Within DFT (PBEsol), orthorhombic AgGaSO in I2_12_12_1 is found to have a formation energy of -0.85 eV/atom.

Experimentally, B3Si (Imma) has a band gap of 2.0 eV (diffuse reflectance). β-B3Si was studied in HISS, where its theoretical widest gap near the Fermi level equals 2.518 eV and its theoretical gap between filled and empty levels equals 2.518 eV.

The neutral chlorine vacancy (VCl) in tetragonal BaPbCl4 in P4/mmm (24-atom cell) was studied in mTASK, where its net spin moment of the cell equals 1.013 μB and its largest spin moment on one atom equals 0.134 μB.

orthorhombic Mn2SeSO8 in Amm2 was studied in DFT (r2SCAN), where its mean distance from Se to its 4 nearest neighbours equals 1.655 Å.

monoclinic ordered ZrSe0.5Te0.25S1.25 in Cm was studied in vdW-DF-cx, where its hole mass (harmonic mean over directions) equals 0.353 m_e.

Within SCAN+rVV10, hexagonal LaNi3Cu2 in P6/mmm is found to have a density of states within about 0.4 eV of the Fermi level of 0.665 states/eV per atom.

Within PBEsol+DMFT, trigonal Na2LiCoH6 in P-3m1 is found to have a theoretical band gap of 1.99 eV.

Within r2SCAN+rVV10, a copper substitutional on rhodium (CuRh) in monoclinic Sr2Rh2Ga3 in C2/m (1 in 8) (remark: doubtful: the cells may differ in a second way, such as a distortion that only some of them made, so their differences needn't come from the stated change) is found to have a density of states within about 0.4 eV of the Fermi level of 0.401 states/eV per atom.

Within DFT (r2SCAN), Ni substituting for Cu in Cu2HgSnS4 in I-42m (1 in 8) is found to have a net spin moment of the cell of 1.075 μB and a largest spin moment on one atom of 0.808 μB.

Within optB88-vdW, the neutral platinum vacancy (VPt) in tetragonal Pt2Pd in I4/mmm (27-atom cell, Pd-rich) (remark: doubtful: it includes the strain energy of another functional's geometry) is found to have a formation energy of 0.73 eV.

Within HISS, the (110) surface of Hf4MnRh3 in P4/mmm (4.5 Å film) is found to have a theoretical band gap of 0.00 eV.

rhombohedral ordered Cs2K0.5Li0.5FeF6 in R-3m was studied in vdW-DF-C09, where its largest spin moment on one atom equals 4.080 μB.

Within r2SCAN+D3(BJ)-ATM, a zinc substitutional on aluminum (ZnAl) (site 2 of 2) in defect chalcopyrite HgAl2S4 (1 in 16) is found to have a substitution energy of 2.86 eV.

Within DFT (r2SCAN), orthorhombic Rb2GeClI3 in Immm is found to have an elastic Debye temperature of 130.4 K.

Within DFT (PBEsol), Ag4B4TeSSe6 in P1 is found to have a theoretical band gap of 1.36 eV.

The (11-20) surface of trigonal PtCuAl3 in P3m1 (4.2 Å film) was studied in DFT (PBEsol), where its work function equals 4.72 eV.

Within rVV10, Re substituting for Se in β-InSe in P63/mmc (25% Re) (remark: doubtful) is found to have a net spin moment of the cell of 0.348 μB and a largest spin moment on one atom of 0.069 μB.

Within r2SCAN+rVV10, a lead substitutional on gallium (PbGa) in monoclinic YGaAl2N4 in Pm (1 in 4) is found to have a substitution energy of 3.90 eV.

A 2D sheet of orthorhombic CoSeBr in Pmmn (1 layer) was studied in DFT (LDA) (remark: doubtful: it includes the strain energy of another functional's geometry), where its formation energy equals -0.43 eV/atom.

Within PET-OMat-S (machine-learned potential), the neutral carbon vacancy (VC) (site 1 of 2) in monoclinic Zr6C3N2 in C2/m (33-atom cell, from the pure elements) is found to have a formation energy of 2.37 eV.

trigonal PtPbAsO6 in P312 was studied in MS0, where its density of states within about 0.4 eV of the Fermi level equals 0.328 states/eV per atom.

In the lab, bulk CdSnO3 (Pnma) shows a band gap of 3.0 eV (powder). The (010) surface of monoclinic cadmium metastannate in P2_1/m (8.1 Å film) was studied in hybrid DFT (HSE06), where its theoretical band gap equals 2.24 eV.

Within DFT (LDA), covellite cupric sulfide is found to have a density of states within about 0.4 eV of the Fermi level of 0.332 states/eV per atom.

The neutral oxygen vacancy (VO) (site 2 of 4) in orthorhombic Cd2BiAsO6 in Cmc2_1 (40-atom cell, from the pure elements) was studied in DFT (PBEsol), where its formation energy equals 2.00 eV.

The (100) surface of tetragonal vanadium(II) oxide in P4/nmm (4.2 Å film) was studied in HISS, where its density of states within about 0.2 eV of the Fermi level equals 0.166 states/eV per atom.

Within BLYP, the (001) surface of tetragonal AuCu3Al2 in I4_1/amd (23.0 Å film) is found to have a work function of 3.95 eV.

A calcium substitutional on rubidium (CaRb) in tetragonal Rb2PdAgF6 in I4/mmm (1 in 6) was studied in DFT (r2SCAN), where its substitution energy equals -1.81 eV.

The (110) surface of orthorhombic SrSnS2 in Pmn2_1 (11.7 Å film) was studied in WC, where its ionization potential equals 2.88 eV.

Within HSE06+D3, a 2D sheet of monoclinic ordered Hf0.75Ti0.25Se2 in P2/m (2 layers) is found to have a theoretical band gap of 0.80 eV.

When CsBr (Pm-3m) is measured, the ionisation energy is 7.29 eV (photoelectric threshold). The (10-10) surface of hexagonal caesium bromide in P6_3/mmc (12.9 Å film) was studied in HSE12, where its ionization potential equals 5.74 eV.

trigonal PtPdTe3S in P3m1 was studied in rVV10, where its shear modulus (Hill average) equals 24.59 GPa, its Young's modulus (Hill average) equals 64.56 GPa, its elastic constant C11 equals 123.7 GPa, its elastic constant C12 equals 49.15 GPa, its elastic constant C13 equals 37.87 GPa and its elastic constant C33 equals 59.73 GPa.

Within r2SCAN+D3(BJ), IrSnSe4 in C2/m is found to have a theoretical band gap of 0.00 eV.